First-principles data

MoSn2S2Se4 [P3m1, #156], external pressure of 4.5 GPa by rev-vdW-DF2 -> average volume per atom 21 Å³ per atom
TaAu3 [Pmmn, #59] by PET-OMat-S (machine-learned potential) -> bulk modulus B0 168 GPa
C10H8As3O6V [C2, #5] by r²SCAN+D3(BJ) -> ΔEf -0.2 eV/atom
GaAl4N2As3 [I-4m2, #119], external pressure of 12 GPa by r2SCAN -> relative volume change -9.288 %
BeCu2PbSe4 [Ama2], +4.5% shear strain between [010] and [001] by HSE06 -> near-Fermi-level density of states (DOS, window half-width ≈ 0.4 eV) 0.207 states/eV per atom
EuAu [Cmcm, #63], -1.6% biaxial strain parallel to (001) by PET-OMat-S (machine-learned potential) -> total energy per atom referenced to zero strain 2.386 meV/atom, mean in-plane stress (negative in compression) -0.901 GPa
ordered Sc3Te0.5Se0.5 [Amm2, #38], (001) in-plane biaxial strain of +3%, no out-of-plane cell relaxation by r2SCAN -> mean NN distance 2.900 Å, shortest center-to-vertex distance in the Sc coordination polyhedron 2.828 Å, longest center-to-vertex distance in the Sc coordination polyhedron 3.471 Å
Pb3SnCd2Te6 [P3m1, #156] by PET-OMat-S (machine-learned potential) -> average volume per atom 33 Å³ per atom
TiRhCoCu [F-43m] by r²SCAN-L -> ΔEf -0.3 eV/atom
FeIr4In3 [P4/mmm, #123] by PBEsol -> near-Fermi-level density of states (DOS, window half-width ≈ 0.2 eV) 0.476 states/eV per atom, spin polarization around the Fermi energy -18.88 %, maximum spin magnetic moment on a single atom 3.147 Bohr magnetons, local orbital moment on the most magnetic species 0.122 Bohr magnetons
KLaCl4 [P4/mmm, #123], at the lattice parameters of KLaBr4 by HSE06 -> elastic tensor component C33 20.07 GPa, elastic tensor component C44 2.70 GPa, Poisson's ratio νH in the Hill approximation 0.250
Be4ZnTe5 [I-4m2] by HSE06 -> lattice parameter a 4.044 Å, lattice parameter c 28.83 Å, crystal density 5.209 g/cm^3, mean NN distance 2.466 Å
NaF5 [I41/amd, #141], external pressure of 5 GPa by G0W0+BSE -> median photon energy of the optical transitions 1.851 eV
TaAg2 [Immm, #71] by vdW-DF-cx -> average Fermi velocity 4.448 10⁵ m/s
C28H22O2S4 [P21/c, #14], external pressure of 2 GPa by DD-r²SCANH -> computed VBM–CBM gap 1.9 eV
InSe, two-dimensional crystal, +1.6% uniaxial strain along the shortest lattice vector by r2SCAN -> effective mass of electrons 0.19 m₀
ThSi2-type YSi2 [I41/amd, #141], +3.6% biaxial strain parallel to (001) by r²SCAN-L -> average volume per atom 19 Å³ per atom [observed: unstrained YSi2 (P6/mmm): volume 17.71 Å³/atom (diffraction)]
Ca2CrN3 [P-1] by LDA -> ΔEf -1.4 eV/atom
ordered Sn0.25Ge0.75S [Pmmm, #47] by PBEsol -> average volume per atom 20 Å³ per atom
Ba3Ge2Si2 [Immm], at 6 GPa by LDA -> near-Fermi-level density of states (DOS, window half-width ≈ 0.2 eV) 0.544 states/eV per atom
ordered IrSnSe0.5S0.5 [Pc, #7], +1.2% biaxial strain parallel to (010) by SevenNet-0 (machine-learned potential) -> total energy per atom referenced to zero strain 2.300 meV/atom, mean in-plane stress (negative in compression) 1.504 GPa
Mg3SnSe2Te2 [R3m, #160], +1.2% biaxial strain parallel to (11-20) by PBEsol (remark: doubtful: the gap is so narrow that the bands may be inverted) -> directionally averaged hole effective mass (harmonic mean) 0.483 m₀
Lu3C2 [P-3m1, #164] by r2SCAN -> bulk modulus B0 62 GPa
C2H6Se6 [P21/c, #14], external pressure of 4 GPa by rVV10 -> average volume per atom 15 Å³ per atom
CrCuPd6 [P4/mmm] by PBEsol (remark: not the ground state) -> average volume per atom 14 Å³ per atom
BiAsTe3 [C2/m, #12] by r²SCAN+D3(BJ) -> average of the 6 shortest interatomic distances from the Bi site 3.103 Å
bcc Li by PBEsol -> elastic tensor component C44 10.72 GPa, Poisson's ratio νH in the Hill approximation 0.359 [observed: C44 8.78 GPa (bcc, single crystal, 298 K), Poisson's ratio 0.36 (bcc, 298 K)]
VFeCoNi [Pmmm, #47], at the lattice parameters of VRuCoNi by PBEsol (remark: doubtful) -> local orbital moment on the most magnetic species 0.051 Bohr magnetons
Zr2CdAl [P4/mmm, #123] by PBEsol -> wavenumber of the lowest-lying optical phonon at the Brillouin zone centre (negative if imaginary) 98.05 1/cm
CS2 [P-3m1, #164] by LDA -> average volume per atom 13 Å³ per atom
palmierite-type Sr3V2O8, (0001) in-plane biaxial strain of +3%, no out-of-plane cell relaxation by PBEsol (remark: doubtful) -> directionally averaged hole effective mass (harmonic mean) 2.196 m₀
LaFeCuAl5 [Imm2, #44], +6.75% shear deformation between [001] and [010] by optB88-vdW -> computed VBM–CBM gap 0.0 eV